[HISS] CaGa4O7 (space group C2/c), Rh incorporated on the Ga sublattice (Rh_Ga) (site 2 of 2), 1 in 8 (remark: doubtful): theoretical widest band gap in the vicinity of the Fermi level = 3.455 eV
[r2SCAN] rock-salt SrS (space group Fm-3m): theoretical band gap = 2.9 eV [measured: band gap 4.1 eV]
[BEEF-vdW] Ti3SiO8 (space group P3m1) (remark: doubtful: it includes the strain energy of another functional's geometry): formation energy = -3.0 eV/atom
[PBE0] ordered Cd0.5Hg0.5Te (space group Pmn2_1) (remark: doubtful: it includes the strain energy of another functional's geometry): enthalpy of mixing ΔH_mix from the P42/mnm end members CdTe and HgTe = -0.168 meV/atom